Computed values

| Crystal | Space group | Case | Functional | Remark | Result | measured |
|---|---|---|---|---|---|---|
| orthorhombic Zn2Cd3SSe4 | Imm2 | - | PET-MAD-S 1.6+D3(BJ) (machine-learned potential) | - | G_VRH 19.47 GPa; polycrystalline Young's modulus (Hill) 52.46 GPa; Poisson's ratio (Voigt–Reuss–Hill average) 0.347; longitudinal acoustic velocity (polycrystalline average) 3.926 km/s; vt (polycrystal) 1.900 km/s; θD^el 217.1 K | - |
| LaBiO4 | C2/c | +1% uniaxial strain along [010] | HSE06 | - | theoretical band gap Eg 2.65 eV | - |
| triclinic Fe3AlInSi3 | P-1 | +2% biaxial strain parallel to (001) | r2SCAN | - | average in-plane stress (σxx + σyy)/2 (tensile > 0) 6.325 GPa | - |
| TaNb3B4 | Pm-3m | +0.8% uniaxial strain along [110] | r2SCAN | - | N(E) within ~0.2 eV of EF 0.210 states/eV per atom; energy relative to the unstrained structure 0.868 meV per atom; axial stress under uniaxial loading (tensile positive) 2.841 GPa | - |
| Bi2Te3-type In2Te3 | - | +0.75% uniaxial strain parallel to [11-20] | HSE06+D3(BJ) | - | theoretical band gap Eg 0.00 eV | unstrained In2Te3 (sphalerite, high-temperature, F-43m): band gap 1.0 eV (298 K, approximate) |
| tetragonal Nb4Ru3PtSi8 | I-42m | - | PBEsol | - | N(E) within ~0.4 eV of EF 0.587 states/eV per atom | - |
| Pb3GeO8 | P2 | -4.5% biaxial strain in the (001) plane, other dimensions held | HSE06 | - | theoretical smallest direct gap 1.361 eV | - |
| Al2Se3 | I41md | - | r2SCAN | - | incompressibility 29 GPa | - |
| tetragonal C4H8I4Sn | P-42_1c | external pressure of 1.5 GPa | HSE06+D3(BJ) | - | average volume per atom 16.4 Å3/atom | C4H8I4Sn (P-421c) at ambient pressure: volume 19.25 Å³/atom (298 K, diffraction) |
| orthorhombic ordered Hf0.25Ti0.75Si | Pmmm | - | PET-MAD-S 1.6 (machine-learned potential) | - | E_f -0.49 eV per atom | - |
| tetragonal CoAu7 | I4/mmm | - | PET-OMat-S (machine-learned potential) | not the ground state; without LO-TO splitting | ω_max(Γ) 148 cm⁻¹ | - |
| HfZrMo4O16 | Pm | +0.8% biaxial strain in the (001) plane | PBEsol | - | average volume per atom 18.1 Å3/atom | - |
| monoclinic PtNiGeSi | Pm | - | SevenNet-0 (machine-learned potential) | - | lowest optical phonon frequency at Γ (imaginary shown as negative) 52.50 cm⁻¹ | - |
| monoclinic Au3AsSeS2 | Cm | - | optB88-vdW | - | average volume per atom 23.3 Å3/atom | - |
| Rb2InBiBr6 | Fm-3m | on the lattice of Rb2InBiI6 | PBEsol | - | strong-absorption edge at α = 10 × 10⁴ cm⁻¹ 2.124 eV; reflectance at 589 nm 22.17 %; n at 589 nm 2.695; 589 nm extinction coefficient 0.445; n at 193 nm 1.640; 193 nm extinction coefficient 0.496 | - |
| monoclinic TaMo3Se6Te2 | Cm | -1% uniaxial strain parallel to [100] | rVV10 | - | N(E) within ~0.4 eV of EF 0.407 states/eV per atom; energy relative to the unstrained structure 0.333 meV per atom; axial stress under uniaxial loading (tensile positive) -0.512 GPa | - |